Computed values

rutile SnO2 (P42/mnm) by DFT-PBEsol → atomic volume 12.1 Å3/atom; vs expt.: volume = 11.92 Å³/atom (diffraction)
AlPS4 (P-42c), +0.8% biaxial strain in the (001) plane by PBE+D3(BJ) → atomic volume 23.4 Å3/atom; vs expt.: unstrained AlPS4 (P222): volume = 23.99 Å³/atom (diffraction)
PtAu3Bi2Sn2 (P3m1), under 0.5 GPa pressure by DFT-PBE → atomic volume 24.4 Å3/atom
beta-CuI (P6_3mc) by MS2 → atomic volume 26.8 Å3/atom; vs expt.: volume = 28.51 Å³/atom (diffraction)
TaW2N3 (P-6m2) by PET-OMat-S (machine-learned potential) → atomic volume 10.6 Å3/atom
MnGe4Se2Te3 (I4mm), uniaxial strain ∥ [001]: -1% by DFT-PBE → atomic volume 24.9 Å3/atom
Ca2Mn2N (P4/mmm), -0.5% biaxial strain parallel to (001) by DFT-PBE → atomic volume 19.0 Å3/atom
WMo2Si6 (C222), uniaxial strain ∥ [001]: -0.8% by PET-OMAD-S+D3(BJ) (machine-learned potential) → atomic volume 12.8 Å3/atom
ZnSe, uniaxial strain ∥ [110]: -1.2% by MACE-MPA-0 (machine-learned potential) → atomic volume 23.6 Å3/atom; vs expt.: unstrained ZnSe (F-43m): volume = 22.76 Å³/atom (diffraction)
SrTiO3 (P4mm), under 6 GPa pressure by DFT-PBEsol → atomic volume 11.5 Å3/atom; vs expt.: SrTiO3 (Pm-3m) at ambient pressure: volume = 11.91 Å³/atom (diffraction)
BaH2 (Fm-3m) by DFT-r2SCAN → atomic volume 21.4 Å3/atom; vs expt.: BaH2 (Pnma): volume = 18.54 Å³/atom (diffraction)
WZ GaAs, -1% biaxial strain parallel to (10-10) by DFT-PBEsol → atomic volume 22.3 Å3/atom; vs expt.: unstrained GaAs (F-43m): volume = 22.59 Å³/atom (diffraction)
B20 AlPt (P213) by EAM (force field) → atomic volume 15.3 Å3/atom
FeRhPdNi (Pmmm) by SevenNet-0 (machine-learned potential) (remark: doubtful: it relaxed to a cell whose proportions differ from the given one's by over 8%) → atomic volume 13.3 Å3/atom
Ba2YNbO6 (P4/mmm), P4/mmm order with 67% unlike pairs by PET-OMat-S (machine-learned potential) → atomic volume 15.7 Å3/atom; vs expt.: Ba2YNbO6 (Fm-3m): volume = 14.99 Å³/atom (diffraction)
ordered Ge0.25Si0.75O2 (C2/m) by DFT-PBE → atomic volume 8.4 Å3/atom
ordered Sn0.2Si0.3Ge0.5 (I-4m2) by DFT-r2SCAN → atomic volume 24.0 Å3/atom
MgSnO2 (P2_1/m) by rev-vdW-DF2 → atomic volume 16.2 Å3/atom
Be2Ir4GaAl (R-3m) by PET-OMat-S (machine-learned potential) → atomic volume 12.6 Å3/atom
B1 LiCl by DFT-r2SCAN → atomic volume 16.5 Å3/atom; vs expt.: volume = 17.00 Å³/atom (diffraction)
Ba2NdNbO6 (C2/m) by SevenNet-0 (machine-learned potential) → atomic volume 16.4 Å3/atom; vs expt.: volume = 15.69 Å³/atom (diffraction)
HfSi2 (P6/mmm) by PET-MAD-S 1.6 (machine-learned potential) → atomic volume 16.0 Å3/atom; vs expt.: HfSi2 (Cmcm): volume = 16.23 Å³/atom (diffraction)
rock salt PbTe (Fm-3m) by DFT-PBEsol → atomic volume 33.4 Å3/atom; vs expt.: volume = 33.61 Å³/atom (298 K, diffraction)
HfGeSiN4 (Pm) by PET-OMAD-S+D3(BJ) (machine-learned potential) → atomic volume 12.3 Å3/atom
RuTaCN (P6_3mc) by DFT-PBEsol → atomic volume 10.6 Å3/atom
ordered FeAs0.5Sb0.5 (Amm2) by PET-OMat-S (machine-learned potential) → atomic volume 15.8 Å3/atom
Pb3HgSeTe3 (R3m) by PET-OMat-S (machine-learned potential) → atomic volume 43.1 Å3/atom
Sn2CGe (Cm) by DFT-PBEsol → atomic volume 21.5 Å3/atom
Li2SeO (P6_3mc) by DFT-PBE → atomic volume 14.1 Å3/atom
Sn2AsF (Pmn2_1), under 0.5 GPa pressure by rev-vdW-DF2 → atomic volume 25.0 Å3/atom
LiGaS2 (P2_1) by DFT-PBEsol → atomic volume 20.3 Å3/atom; vs expt.: LiGaS2 (Pna21): volume = 20.01 Å³/atom (diffraction)
Pb2Si (Imm2), +0.75% uniaxial strain along [100] by DFT-r2SCAN → atomic volume 33.6 Å3/atom